First-principles data

formula & space group & system & functional & remark & result & experimental value \\
\hline
MnGa$_{4}$ & Im$\bar{3}$m, cubic & +2% biaxial (111) strain at constant perpendicular cell length & rMS-RPBEl & - & density of states within about 0.4 eV of the Fermi level 0.279 states/eV per atom; largest spin moment on one atom 1.765 μB & MnGa4 (Im-3m): ordered moment 0.8 μB (for Mn, at 1.5 K, by neutron powder diffraction, on a polycrystal) \\
ZrV$_{2}$N$_{3}$ & P4/mmm, tetragonal & constrained to the ZrTi$_{2}$N$_{3}$ lattice & DFT (r2SCAN) & - & density of states within about 0.4 eV of the Fermi level 0.580 states/eV per atom; spin polarisation near the Fermi level 60.27 %; largest spin moment on one atom 1.736 μB & - \\
HfZrSeTe3 & Cm & - & HSE06+D3(BJ) & - & density of states within about 0.4 eV of the Fermi level 0.143 states/eV per atom & - \\
In$_{5}$GaS$_{8}$ & I$\bar{4}$, tetragonal & - & DFT (LDA) & - & density of states within about 0.4 eV of the Fermi level 0.257 states/eV per atom & - \\
AlB2-type tantalum diboride & - & - & hybrid DFT (HSE06) & - & density of states within about 0.4 eV of the Fermi level 0.292 states/eV per atom & - \\
LaTi2Pd2 & Fmmm & - & mBEEF & - & density of states within about 0.4 eV of the Fermi level 0.969 states/eV per atom & - \\
Sc$_{9}$Hf$_{2}$Zr & Immm, orthorhombic & uniaxial [010] strain of -2.25% & HSEsol & - & density of states within about 0.4 eV of the Fermi level 1.189 states/eV per atom; energy relative to the unstrained cell 1.589 meV/atom; uniaxial stress, positive in tension -1.015 GPa & - \\
Pd3LiAg2O6 & P2/m & - & DFT (r2SCAN) & - & density of states within about 0.4 eV of the Fermi level 0.358 states/eV per atom & - \\
TaPt$_{5}$ & P2/m, monoclinic & - & DFT (LDA) & - & density of states within about 0.4 eV of the Fermi level 0.723 states/eV per atom & - \\
marcasite-type ruthenium dinitride & - & - & TM & - & density of states within about 0.4 eV of the Fermi level 0.452 states/eV per atom & - \\
La$_{6}$Sb$_{3}$Se$_{2}$S & C2/m, monoclinic & - & r2SCAN+D3(BJ) & - & density of states within about 0.4 eV of the Fermi level 0.441 states/eV per atom; energy of mixing from La2SbSe and La2SbS in the P4/mmm structure -0.952 meV/atom & - \\
Nb$_{4}$Se$_{7}$S & R3m, rhombohedral & - & DFT (LDA) & - & density of states within about 0.4 eV of the Fermi level 0.715 states/eV per atom & - \\
Lu$_{4}$Pd$_{3}$PtP$_{4}$ & Fmm2, orthorhombic & - & DFT-PBEsol & - & density of states within about 0.4 eV of the Fermi level 0.376 states/eV per atom; shear modulus (Hill average) 48.45 GPa; Young's modulus (Hill average) 129.6 GPa; highest zone-centre vibration of the computed cell 377.1 cm⁻¹; energy of mixing from LuPtP and LuPdP in the P-6m2 structure 0.214 meV/atom; Poisson's ratio (Hill average) 0.338 & - \\
HfTaPt$_{4}$ & Cmmm, orthorhombic & - & LAK & - & density of states within about 0.4 eV of the Fermi level 0.322 states/eV per atom & - \\
Cu$_{2}$AlGa$_{3}$O$_{8}$ & R$\bar{3}$m, rhombohedral & - & DFT (r2SCAN) & doubtful: the cells may differ in a second way, such as a distortion that only some of them made, so their differences needn't come from the stated change & density of states within about 0.4 eV of the Fermi level 0.260 states/eV per atom; highest zone-centre vibration of the computed cell 708.9 cm⁻¹; energy of mixing from CuAl2O4 and CuGa2O4 in the Fd-3m structure -8.363 meV/atom & - \\
FeCo$_{3}$Ni$_{2}$Zn$_{2}$N$_{2}$ & Fmmm, orthorhombic & - & r2SCAN+rVV10 & - & density of states within about 0.4 eV of the Fermi level 0.421 states/eV per atom; spin polarisation near the Fermi level -47.50 %; largest spin moment on one atom 2.432 μB & - \\